Computed values

HSE06 hybrid DFT run on CaAl₂P₂ in P6₃/mmc finished: calculated minimum direct band gap = 2.46 eV
r2SCAN+rVV10 run on TlIBr₂ in R3̄m finished: calculated minimum direct band gap = 1.98 eV
HSE06 hybrid DFT run on BaZr4(AsO4)6 in R-3 finished: calculated minimum direct band gap = 6.49 eV, calculated band gap including spin-orbit coupling = 6.46 eV
HSE06+D3 run on Sb₂SeS₂ in R3̄m finished: calculated minimum direct band gap = 0.69 eV, calculated band gap including spin-orbit coupling = 0.57 eV, density = 5.38 g/cm3, energy above the convex hull of competing phases = 85 meV per atom; vs observed: Sb2SeS2 (alloy, Pnma): band gap 1.42 eV (film, optical transmission)
HSE06 hybrid DFT run on Cu₂CdSnTe₂Se₂ in Fmm2 finished: calculated minimum direct band gap = 0.53 eV, density = 5.80 g/cm3, energy above the convex hull of competing phases = 17 meV per atom
HSE06 hybrid DFT run on Cu2MgSiSe4 in Pmn21 finished: calculated minimum direct band gap = 2.11 eV, calculated band gap including spin-orbit coupling = 2.08 eV, density = 4.61 g/cm3, energy above the convex hull of competing phases = -16 meV per atom; vs observed: density 4.676 g/cm³ (orthorhombic, single crystal, calculated from X-ray cell)
r2SCAN+rVV10 run on Al₂Se₃ (aluminum selenide) in Cc finished: calculated minimum direct band gap = 2.54 eV; vs observed: band gap 3.1 eV (α, monoclinic)
HSE06 hybrid DFT run on Bi₂MgSnO₆ in R3 finished: calculated minimum direct band gap = 4.45 eV